[SevenNet-0 (machine-learned potential)] CuMn2O3 [I4/mmm]: V/N = 10.6 Å³ per atom
[r2SCAN] Cd1 Ge1 O3 [No. 167], biaxially strained by -2% in the (0001) plane: V/N = 10.2 Å³ per atom [experiment: unstrained Cd1 Ge1 O3 (C2/c): volume = 12.98 Å³/atom (diffraction)]
[PBE] Al5 As5 Ga2 P2 [No. 160], -1.5% axial strain in the [1-100] direction: V/N = 22.6 Å³ per atom
[rigid-ion Morse (force field)] O6 Sr2 Ti1 Zr1 [No. 124]: V/N = 13.1 Å³ per atom
[PBEsol] HgInGaTe4 [C2]: V/N = 32.5 Å³ per atom
[PBE] TaTi3Si3Ge [Pm]: V/N = 15.4 Å³ per atom
[r2SCAN] Pb2SnTiO6 [P4mm], -1% biaxial strain in the (001) plane: V/N = 13.2 Å³ per atom
[PBE] VCo2NiSi2 [Pmn21]: V/N = 11.8 Å³ per atom
[PET-MAD-S 1.6 (machine-learned potential)] Ti5Nb [Pmmm], +2.4% biaxial strain in the (010) plane: V/N = 17.8 Å³ per atom
[r2SCAN] Al1 Cu2 In1 O4 [No. 12], biaxially strained by -1% in the (001) plane: V/N = 11.6 Å³ per atom
[PBE+U] Dy2 Eu3 Rh3 [No. 193]: V/N = 25.6 Å³ per atom
[PET-MAD-S 1.6 (machine-learned potential)] beta-CsPbI₃, biaxially strained by -1.5% in the (001) plane: V/N = 48.1 Å³ per atom [experiment: unstrained CsPbI3 (Pnma): volume = 44.39 Å³/atom (293 K, diffraction)]
[rigid-ion Morse (force field)] MgZnO2 [P3m1], -2% biaxial strain in the (10-10) plane: V/N = 11.7 Å³ per atom
[PBEsol] β1-Ni₃Si, 10 GPa: V/N = 10.0 Å³ per atom
[PBE] Br3 Cl3 Cs2 Sn2 [No. 99], +1.6% axial strain in the [100] direction: V/N = 38.8 Å³ per atom
[EAM (force field)] Fe5Mo3 [Im-3m], +2.4% biaxial strain in the (111) plane: V/N = 13.5 Å³ per atom
[revPBE] NaAuSe [P4/nmm]: V/N = 23.2 Å³ per atom
[CHGNet 0.3.0+D3(BJ) (machine-learned potential)] O6 Pb2 Sn1 Zr1 [No. 160], -2.25% axial strain in the [0001] direction: V/N = 14.3 Å³ per atom
[PBEsol] Ge1 Si7 W4 [No. 38], 4 GPa: V/N = 13.3 Å³ per atom
[r2SCAN] B6 La1 [No. 221], -0.75% axial strain in the [001] direction: V/N = 10.2 Å³ per atom [experiment: unstrained B6 La1 (Pm-3m): volume = 10.26 Å³/atom (diffraction)]
[MACE-MPA-0+D3(BJ) (machine-learned potential)] Ce3 O8 Zr1 [No. 12]: V/N = 12.8 Å³ per atom
[SevenNet-0 (machine-learned potential)] Ba1 K1 O6 Ti2 [No. 123], biaxially strained by +2.4% in the (001) plane: V/N = 13.2 Å³ per atom
[PBEsol] Co1 Ir1 Ru1 Si6 [No. 107]: V/N = 14.1 Å³ per atom
[LDA] In1 P1, biaxially strained by +2% in the (001) plane: V/N = 25.5 Å³ per atom [experiment: unstrained In1 P1 (F-43m): volume = 25.27 Å³/atom (diffraction)]